First-principles data

Within DFT (PBEsol), hexagonal BaLa3As3S (#187) is found to have a wavenumber of the lowest-lying optical phonon at the Brillouin zone centre (negative if imaginary) of 40.01 1/cm.
rhombohedral CoNiSi4 (#166) (+2% (10-10) biaxial strain) was studied in DFT (PBE), where its length of lattice vector a equals 3.777 Å, its c equals 38.15 Å, its density ρ equals 4.778 g cm⁻³, its avg. NN distance rNN equals 2.315 Å, its d_min(Co–first shell) equals 2.295 Å and its longest Co–X distance (X = first-shell neighbor) equals 2.364 Å.
Within PBE0@PBE, orthorhombic antimony selenoiodide (SbSeI) (#62) is found to have a theoretical direct band gap of 2.609 eV.
AuAlS2 (P63/mmc) was studied in DFT (PBE), where its density ρ equals 6.030 g cm⁻³, its avg. NN distance rNN equals 2.340 Å, its length of lattice vector a equals 3.575 Å, its c equals 14.33 Å and its average distance from the S site to its 4 nearest neighbors equals 2.396 Å.
GeSi3C3Sn (P3m1) (at 12 GPa) was studied in SevenNet-l3i5 (machine-learned potential), where its mean atomic volume equals 13.3 Å^3/atom.
Within PBE+D3(BJ), Cd2SSe (P3m1) is found to have a theoretical E_gap of 0.73 eV.
Within RPBE, cubic perovskite potassium magnesium fluoride (#221) (+1% (110) biaxial strain) is found to have a wavenumber of the lowest-lying optical phonon at the Brillouin zone centre (negative if imaginary) of 122.3 1/cm.
LiOH (P4/nmm) was studied in PBE+D3(BJ), where its mean atomic volume equals 8.4 Å^3/atom. In experiments on LiOH (P4/nmm), the volume is 9.08 Å³/atom (diffraction).
antifluorite Li2S (Fm-3m) (-2% biaxial strain in the (001) plane) was studied in MS2, where its E_strained − E_unstrained equals 4.600 meV atom⁻¹ and its mean in-plane stress (negative in compression) equals -2.178 GPa.
Within DFT (PBEsol), orthorhombic In4Al2N3As3 (#25) (-1% (001) biaxial strain) (remark: doubtful) is found to have an E_strained − E_unstrained of 1.137 meV atom⁻¹.
monoclinic SnC3O8 (#12) was studied in DFT-LDA, where its density ρ equals 4.522 g cm⁻³, its avg. NN distance rNN equals 1.568 Å, its length of lattice vector a equals 9.366 Å, its c equals 4.484 Å and its average distance from the C site to its 6 nearest neighbors equals 1.772 Å.
Within revTPSS, rhombohedral TaBGe2 (#160) (remark: doubtful: it includes the strain energy of another functional's geometry) is found to have a ΔHf of 0.51 eV/atom.
Within DFT (PBEsol), monoclinic TaCrP8 (#5) is found to have a N(E) within ~0.2 eV of EF of 0.256 states/eV per atom.
Within PW91, trigonal In2Ga5AlN8 (#156) is found to have an effective mass of electrons of 0.13 m0.
trigonal silica (SiO2) (#152) was studied in SevenNet-l3i5+D3(BJ) (machine-learned potential), where its mean atomic volume equals 12.6 Å^3/atom. Measurements on it find a volume of 12.57 Å³/atom (diffraction).
tetragonal NbWO5 (#107) was studied in PET-OMAD-S (machine-learned potential) (remark: without LO-TO splitting), where its ω_max(Γ) equals 965 1/cm.
orthorhombic Cr3B4 (#71) (+1.5% (100) biaxial strain) was studied in DFT (PBEsol), where its N(E) within ~0.2 eV of EF equals 0.651 states/eV per atom, its E_strained − E_unstrained equals 6.728 meV atom⁻¹ and its mean in-plane stress (negative in compression) equals 9.796 GPa.
hexagonal close-packed zinc (+2.25% (11-20) biaxial strain) was studied in DFT (PBEsol), where its N(E) within ~0.2 eV of EF equals 0.202 states/eV per atom, its average band velocity magnitude at EF equals 13.57 10⁵ m/s and its mean in-plane stress (negative in compression) equals 4.015 GPa.
Within PBE+D3(BJ), PtS2 (P-3m1) is found to have an elastic stiffness constant C44 of 49.07 GPa and a Voigt-Reuss-Hill Poisson ratio ν_VRH of 0.183.
orthorhombic HMnO2 (#62) (relaxed from Pnma) was studied in DFT (PBEsol) (remark: not the ground state), where its net magnetic moment μ equals 1.00 μ_B/atom.
orthorhombic MgSnO2 (#74) was studied in AM05 (remark: doubtful), where its hole effective mass mh* harmonically averaged over directions equals 1.233 m0.
B1 silver(I) fluoride was studied in PBE+D3(BJ), where its average band velocity magnitude at EF equals 2.053 10⁵ m/s, its elastic stiffness constant C11 equals 74.83 GPa, its elastic stiffness constant C12 equals 62.88 GPa and its elastic stiffness constant C44 equals -4.85 GPa.
Within DFT (PBE), β-germanium nitride (-1.2% (0001) biaxial strain) is found to have a mean atomic volume of 12.6 Å^3/atom.
Ta2O5 (Cmmm) (-0.8% uniaxial strain along [001]) was studied in DFT (PBE) (remark: without LO-TO splitting), where its ω_max(Γ) equals 833 1/cm.